First-principles data

| formula | symmetry | system | method | remark | theoretical band gap [eV] | experiment |
|---|---|---|---|---|---|---|
| InAl3AsSb3 | R3m | - | GGA-PBEsol | - | 0.36 | - |
| Rb2Ga2SiGe | P-6m2 | +1% biaxial strain parallel to (0001) | B1WC | - | 0.77 | - |
| HfTeSe2S2 | P-1 | - | HSE06+D3(BJ) | - | 1.07 | - |
| ordered Mg0.5Zn0.5O | P4/nmm | 4/4 SL | optB88-vdW | - | 1.79 | Mg0.5Zn0.5O (alloy, P63mc): band gap = 4.5 eV (film) |
| Y2ZrN3 | P-3m1 | external pressure of 4 GPa | GGA-PBEsol | - | 0.00 | - |
| ordered Sn0.25Si0.25Ge0.5 | P3m1 | +1.5% [1-100] uniaxial strain | AM05 | - | 0.00 | - |
| InAl3GaPAs4 | Cm | - | optPBE-vdW | - | 1.20 | - |
| TaNiAl2 | P4/mmm | - | HSE06 | - | 0.00 | - |
| BaNb2O6 | C2/m | on the lattice of SrNb2O6 | RS-DDH | - | 5.49 | unstrained BaNb2O6 (C2221): band gap = 3.77 eV (powder, diffuse reflectance) |
| In2ZnGeN4 | Pm | in the In2ZnSnN4 lattice | HISS | - | 1.63 | - |
| Y4Sb2S3 | P-3m1 | in the Bi4Sb2S3 lattice | HSE06+D3(BJ) | doubtful: the gap is so narrow that the bands may be crossed or inverted | 0.14 | - |
| B2AsN | P-4m2 | external pressure of 4 GPa | B3PW91 | - | 1.20 | - |
| HgPb3S2Te2 | Cm | - | HISS | - | 0.70 | - |
| NbIr | P4/mmm | -1% uniaxial strain along [100] | HSE06 | - | 0.00 | unstrained NbIr (phase not stated): band gap = 0 eV (a metal, no gap) |
| ordered Ba0.75Ca0.25 | Fm-3m | - | HSE06 | - | 0.00 | - |
| La2RhSe | P4/mmm | - | LDA | - | 0.00 | - |
| Li2GaF5 | P4/mmm | - | HISS | - | 8.54 | - |
| Na2ScInBr6 | R3 | - | HSE06 | - | 3.35 | - |
| LiTiPdGa | F-43m | - | LDA | - | 0.96 | - |
| La2CdCu | P4/mmm | on the lattice of La2AgCu | HSE06 | - | 0.00 | - |
| ordered PtSi0.75Ge0.25 | R3m | - | r²SCAN | - | 0.00 | - |
| Co3TlAl2 | P4/mmm | in the Co3GeAl2 lattice | HSE06 | - | 0.00 | - |
| Mg2SiO4 | Fd-3m | +1.5% [111] uniaxial strain | r²SCAN | - | 5.82 | unstrained Mg2SiO4 (forsterite, Pnma): band gap = 8.8 eV |
| InBiO4 | Cmmm | +1.5% biaxial strain parallel to (001) | r2SCAN+D3(BJ) | - | 0.00 | - |